According to r2SCAN+rVV10, Mg₃VS₄ (space group No. 194) has a cell volume per atom of 17.1 Å³/atom.
At the r2SCAN meta-GGA level, YHfZrPt2AuSb4 (space group I212121) shows a cell volume per atom of 22.0 Å³/atom.
According to r2SCAN+rVV10, Bi3AsSe2 (space group C2/c) has a cell volume per atom of 27.3 Å³/atom.
According to r2SCAN+rVV10, NaZn2Bi2 (space group P-3m1) has a cell volume per atom of 26.6 Å³/atom.
According to r2SCAN+rVV10, SnSbSe₃ (space group No. 160) has a cell volume per atom of 26.4 Å³/atom.
According to r2SCAN+rVV10, Bi₂GaS₄ (space group No. 115) has a cell volume per atom of 25.2 Å³/atom.
Experimentally, SnTe3O8 (Ia-3) has a volume of 14.42 Å³/atom (diffraction). At the HSEsol level, SnTe₃O₈ (space group No. 206) shows a cell volume per atom of 14.3 Å³/atom.
At the r2SCAN meta-GGA level, LuZrCdTl₅ (space group No. 123) shows a cell volume per atom of 24.4 Å³/atom.